Task: estimate the HSE06@PBE result for GeSiO4 in P2_1/c.
Answer: theoretical min. direct gap 4.716 eV

Q: What does HSE06@PBE give for α-Si3N4 (-3% (0001) biaxial strain, out-of-plane dimension fixed)?
A: The theoretical min. direct gap is 6.568 eV.
When unstrained Si3N4 (P31c) is measured, the optical gap is 5.6 eV (powder, diffuse reflectance edge).

Task: estimate the GW (G0W0@PBEsol) result for YInGa4N6 in Cm.
Answer: theoretical min. direct gap 2.179 eV

Q: What does HSE06@PBE give for CsGeI3 in R3m (+0.5% biaxial strain in the (11-20) plane)?
A: The theoretical min. direct gap is 1.087 eV.
Measurements on unstrained CsGeI3 (R3m) find a band gap of 1.74 eV (300 K, band-edge photoluminescence peak).

Q: What does HSE06 give for BaTi2O5 in C2?
A: The theoretical min. direct gap is 4.081 eV.

Q: What does GW (G0W0@PBEsol) give for LaAlO3 in Imma (+3.6% (001) biaxial strain)?
A: The theoretical min. direct gap is 5.270 eV.
Measurements on unstrained LaAlO3 (perovskite, R-3c) find a band gap of 5.6 eV.

Q: What does HSE06@PBE give for GeC3O8 in C2 (+4.5% (001) biaxial strain)?
A: The theoretical min. direct gap is 6.428 eV.

Q: What does HSE06 give for TaSbO5 in Cmcm?
A: The theoretical min. direct gap is 4.178 eV.